When CaV4O11 (Cmcm) (temperature: 300) is calculated with Boltzmann equation in the hybrid HSE06, the average κ$_L$ at room temperature (HSE06, BTE) is 1.95 W/mK, the smallest principal value of the HSE06 BTE lattice thermal conductivity tensor at room temperature is 0.77 W/mK, the ratio of maximum to minimum directional lattice thermal conductivity at room temperature from the Boltzmann transport equation with HSE06 is 4.52, the HSE06 average phonon linewidth-to-frequency ratio at room temperature is 5.6 % and the proportion of κ$_{lat}$ carried by interband phonon tunnelling at room temperature in HSE06 is 28 %.
When the (221) surface of W3Al (Fm-3m) is calculated with r²SCAN (remark: perhaps lowered by a distortion), the γ$_{surf}$ is 2.82 J m-2.
When BaTi$_2$VCo$_3$Sb$_4$ (R3m, #160) is calculated with r²SCAN, the bulk modulus K is 90 GPa.
When LiGaGe$_2$Si$_5$As$_2$(10$\bar{1}$0) (P31m, #157) is calculated with r2SCAN+rVV10, the γ$_{surf}$ is 1.36 J m-2.
When AlSiS3 (C2/m) is calculated with r²SCAN, the mass density is 2.50 g/cm³, the energy relative to competing phases is 49 meV atom⁻¹ and the E$_{coh}$ per atom is 4.33 eV per atom.
We ran r2SCAN, from the Fermi surface on Ti$_3$Si (P6$_3$/mmc, #194) and found that its average unscreened plasma frequency is 2.83 eV.
In experiments on LiO2 (Fm-3m), the volume is 8.59 Å³/atom (diffraction). We ran r²SCAN on LiO$_2$ (R$\bar{3}$m, #166) and found that its volume is 9.0 A^3/atom.
When CrAlSi (I4mm, #107) is calculated with r²SCAN (remark: the magnetic order is undecided), the net magnetic moment μ is 0.00 μ_B/atom.
As measured, ZrN (Fm-3m) has a formation enthalpy of -365.3 kJ/mol, or -1.8928 eV/atom (298.15 K). We ran r²SCAN on rock-salt ZrN (Fm$\bar{3}$m, #225) and found that its formation energy per atom is -1.94 eV per atom.
When Na3NbO4 (I-43m) is calculated with r2SCAN+rVV10, the shear modulus is 55 GPa and the Young's modulus (Y) is 133 GPa.
We ran r²SCAN on MgZnS$_2$ (P3m1, #156) and found that its bulk modulus K is 68 GPa.
When HfTaC$_2$ (Fd$\bar{3}$m, #227) is calculated with r2SCAN, with independent particles, the optical constant k of the film at 193 nm is 2.06, the n$_{film}$(193 nm) is 2.21 and the thickness for OD 3 at 193 nm is 51 nm.
When PbMo$_6$O$_{12}$ (R$\bar{3}$, #148) is calculated with r²SCAN, the net magnetic moment μ is 0.00 μ_B/atom.
When Cu3TaO4 (I23) is calculated with r2SCAN+U, the volume is 13.4 A^3/atom.
We ran r²SCAN on PtSc$_6$N$_4$(112) (I4/mmm, #139) and found that its vacuum work function is 2.75 eV.
We ran r²SCAN on ZnSi$_3$ON$_4$ (Cc, #9) (temperature: 300, grain: 20) and found that its lattice thermal conductivity along [001] at room temperature obtained by solving the BTE with r2SCAN force constants is 22.63 W/mK.